Experimentally, GeP2Zn (I-42d) has a bulk modulus of 79 GPa (energy-dispersive x-ray diffraction in a diamond anvil cell). Calculations on chalcopyrite GeP2Zn (I-42d) with LAK, under hydrostatic pressure yield a K0 of 78 GPa.

Calculations on delafossite CuInO2 (R-3m) with optB88-vdW yield a calculated electronic band gap of 0.35 eV.

In the lab, BaO3Ti (Pm-3m) shows a C44 of 119 GPa (cubic). Calculations on cubic perovskite BaO3Ti with HSEsol yield a stiffness matrix element C33 of 348 GPa, a stiffness matrix element C44 of 143 GPa and a stiffness matrix element C66 of 143 GPa.

Experiment gives HfRh3 (Pm-3m) a volume of 14.96 Å³/atom (diffraction). Calculations on L12 HfRh3 with BLYP yield a V/N of 16.1 A^3/atom.

Experiment gives Cu2InMn (Fm-3m) a volume of 14.80 Å³/atom (diffraction). Calculations on full-Heusler Cu2InMn with vdW-DF3-opt2 yield a V/N of 14.5 A^3/atom.

Experiment gives FLi (Fm-3m) a highest zone-centre phonon of 305.2 cm⁻¹. Calculations on FLi with HSEsol (remark: without LO-TO splitting) yield a highest optical phonon frequency at Γ of 315 cm^-1.

With r2SCAN+D4, we obtain for PRbSe6 (Pca21) a calculated Eg^dir of 2.18 eV.

As measured, Cl3HgTl (Pnma) has a band gap of 2.74 eV (single crystal, 292 K, optical absorption edge). With B3LYP, we obtain for Cl3HgTl (Pnma) (on the r2SCAN+rVV10 structure) (remark: it relaxed far from the starting structure) a calculated electronic band gap of 3.81 eV.

Calculations on zincospiroffite (O8Te3Zn2) with PBE0 yield an optical permittivity ε_opt of 3.70.

With r2SCANh, we obtain for CoLi3MnNiO6 (C2) a formation energy of -1.95 eV/atom.

When EuS (Fm-3m) is measured, the electronic permittivity is 4.7 (rocksalt, single crystal, 298 K, reflectivity). With hybrid DFT (HSE06), we obtain for rocksalt EuS an optical permittivity ε_opt of 5.97.

Calculations on Mn3Sn (P63/mmc) with DFT-PBEsol (remark: in its own antiferromagnetic order) yield a total magnetic moment per atom of 0.00 μB/atom.

Calculations on langbeinite Cd2O12S3Tl2 with revPBE+D3 (remark: D3 may have made this false) yield a calculated Eg^dir of 4.18 eV.

As measured, AsIn (F-43m) has a volume of 27.79 Å³/atom (diffraction). Calculations on AsIn with r2SCAN+D3 yield a V/N of 28.1 A^3/atom.

Experiment gives Ti (P63/mmc) a = 2.95, c = 4.681 Å (α (hcp), XRD). Calculations on alpha-Ti with vdW-DF2 yield an a-axis lattice constant of 2.970 Å and a lattice parameter c of 4.704 Å.

Measurements on H62Mg48O147Si34 (Pm) find a formation enthalpy of -70942 kJ/mol (antigorite, 298 K, natural sample A, slight iron content, drop solution calorimetry). Calculations on H62Mg48O147Si34 (Pm) with revPBE+D3 yield a formation energy of -2.23 eV/atom.

Measurements on P2SnZn (I-42d) find a static permittivity of 10 (chalcopyrite, 300 K). With r2SCAN0, we obtain for chalcopyrite P2SnZn an εs of 11.1.

Experimentally, F5Mo (C2/m) has a volume of 14.65 Å³/atom (diffraction). With DFT (r2SCAN), we obtain for F5Mo (C2/m) a V/N of 14.6 A^3/atom.

Measurements on Ru2Si3 (Pbcn) find a band gap of 1.04 eV (orthorhombic, single crystal). Calculations on Ru2Si3 (Pbcn) with RPBE yield a calculated electronic band gap of 0.55 eV.

Calculations on B2 ScCu (Pm-3m) with DFT (r2SCAN) yield a formation energy of -0.27 eV/atom.

Calculations on pyrochlore Y2Ti2O7 (Fd-3m) with DFT-PBEsol yield a top Γ-point phonon frequency ν_max with the long-range dipole-dipole (LO-TO) correction of 772 cm^-1.

As measured, GaN (P63mc) has a C33 of 398 GPa (single crystal, 300 K), a C44 of 105 GPa (wurtzite, single crystal, bulk) and a C66 of 123 GPa. Calculations on GaN with PBE0 yield a stiffness matrix element C33 of 403 GPa, a stiffness matrix element C44 of 101 GPa and a stiffness matrix element C66 of 118 GPa.

Calculations on K2B4O7 (P-1) with hybrid DFT (HSE06) yield a calculated electronic band gap of 6.54 eV.

Experiment gives Ag3CuS2 (I41/amd) a band gap of 1.05 eV (jalpaite, 298 K, direct). Calculations on Ag3CuS2 (I41/amd) (on the r2SCAN structure) with DD-RSH-CAM with spin-orbit coupling yield a calculated electronic band gap of 1.04 eV.

Experiment gives Tl4CdI6 (P4/mnc) a band gap of 2.8 eV (direct). Calculations on Tl4CdI6 (P4/mnc) with vdW-DF2 yield a calculated electronic band gap of 1.79 eV.

In the lab, BiFeO3 (R3c) shows a bulk modulus of 100 GPa (powder, synchrotron XRD in a diamond anvil cell at room temperature). Calculations on rhombohedral BiFeO3 (R3c) with r2SCAN0, Reuss's bound, as under hydrostatic pressure yield a K0 of 96 GPa.

Measurements on Cr (Im-3m) find a bulk modulus of 160.2 GPa. With AM05, we obtain for Cr (Im-3m) a K0 of 283 GPa.

Calculations on rocksalt TeYb with r2SCAN+rVV10 yield a formation energy of -1.84 eV/atom.

In experiments on Bi4O3(BO3)2 (P21/c), the band gap is 3.02 eV. Calculations on Bi4O3(BO3)2 (P21/c) with r2SCAN0 yield a calculated electronic band gap of 5.08 eV.

With r2SCANh, we obtain for cubic double perovskite AlNbO6Sr2 a calculated electronic band gap of 4.37 eV.

When NaAsSe2 (Pbca) is measured, a = 5.83, b = 24.27, c = 11.82 Å (diffraction, on the paper's own axes). Calculations on NaAsSe2 (Pbca) with HSE06+D3 yield an a-axis lattice constant of 5.666 Å, a cell length b of 23.464 Å and a lattice parameter c of 11.347 Å.

Experimentally, PbS (Fm-3m) has a formation enthalpy of -100.4 kJ/mol (298 K). Calculations on galena (PbS) (Fm-3m) with HSE06, corrected for spin-orbit coupling yield a formation energy of -0.44 eV/atom.